First-principles data

compound & space group & system & theory & remark & result & expt. \\
\hline
SnO (tin(II) oxide) & - & ultrathin sheet, in-plane uniaxial ε = +1%, ⊥ shortest lattice translation & PET-OMat-S (machine-learned potential) & - & 2D uniaxial stress σ (positive in tension) -0.495 N/m & - \\
TaWN$_2$ & Pmm2, No. 25 & biaxial ε$_∥$ = +3%, (010) plane & DFT-PBE & - & density of states within about 0.2 eV of the Fermi energy 0.445 states/eV per atom; Fermi-surface average of v$_F$ 4.746 10⁵ m/s; strain-induced change in total energy 42.78 meV/atom; mean in-plane stress σ$_∥$ (positive = tensile) 20.53 GPa & - \\
CLYC (caesium lithium yttrium chloride) & - & uniaxial [110] strain of +2% & PET-MAD-S 1.6 (machine-learned potential) & - & average volume per atom 29 A^3/atom & unstrained Cs2LiYCl6 (Fm-3m): volume = 28.82 Å³/atom (diffraction) \\
RbTiOSe & Pmm2 & - & SevenNet-0 (machine-learned potential) & doubtful: it relaxed to a cell whose proportions differ from the given one's by over 8%; without LO-TO splitting & highest-frequency Γ mode without LO–TO splitting 434 cm⁻¹ & - \\
ScAl$_2$ & Fd$\bar{3}$m, No. 227 & lattice fixed to that of DyAl$_2$ & RPBE & - & density of states within about 0.2 eV of the Fermi energy 0.623 states/eV per atom & - \\
SrSnPb$_2$ & P4/mmm, No. 123 & pressure: 0.5 GPa & DFT-r2SCAN & - & length of lattice vector a 4.939 Å; length of lattice vector c 4.940 Å; crystal density 8.555 g/cc; average nearest-neighbor distance ⟨d$_{NN}$⟩ 3.492 Å; d$_{min}$(Pb–first shell) 3.492 Å; distance from Pb to its farthest first-shell neighbor 3.493 Å & - \\
HfSTe & - & ultrathin sheet, +0.5% equibiaxial in-plane strain & DFT-r2SCAN & - & ionization energy 4.9 eV & - \\
IrWO$_5$ & Amm2, No. 38 & - & DFT-PBE & - & length of lattice vector a 3.799 Å; unit-cell edge length b 3.961 Å; length of lattice vector c 12.48 Å; crystal density 8.065 g/cc; average nearest-neighbor distance ⟨d$_{NN}$⟩ 1.907 Å; d$_{min}$(W–first shell) 1.803 Å & - \\
rock-salt sodium fluoride & Fm$\bar{3}$m, No. 225 & - & DFT-PBEsol & - & average volume per atom 12 A^3/atom & volume = 12.44 Å³/atom (303 K, diffraction) \\
La$_2$FeO$_4$ & Fmmm, No. 69 & - & DFT-r2SCAN & not the ground state & formation energy per atom -3.0 eV per atom & - \\
Sc$_2$C$_2$IBr & - & ultrathin sheet & DFT-PBE & - & formation energy per atom -1.0 eV per atom & - \\
ScCuCr$_2$S$_4$ & P4/mmm, No. 123 & pressure: 5 GPa & DFT (LDA) & - & net magnetic moment μ 0.0 μB per atom & - \\
Li2PdSb & F-43m & - & PET-MAD-S 1.6 (machine-learned potential) & - & lowest ω$_{opt}$(Γ) (< 0 if imaginary) 130.7 cm⁻¹ & - \\
InAlO$_3$ & P6$_3$/mmc, No. 194 & biaxial ε$_∥$ = -0.75%, (0001) plane & PET-OMAD-S (machine-learned potential) & - & average volume per atom 11 A^3/atom & - \\
Ti$_3$N$_2$O$_3$ & Cm, No. 8 & (010) plane strained biaxially by +1%, remaining dimensions unchanged & DFT-r2SCAN & - & average electron effective mass 0.97 m_e & - \\
Zr$_3$Mg & Pm$\bar{3}$m, No. 221 & - & PET-OMat-S (machine-learned potential) & - & average volume per atom 22 A^3/atom & - \\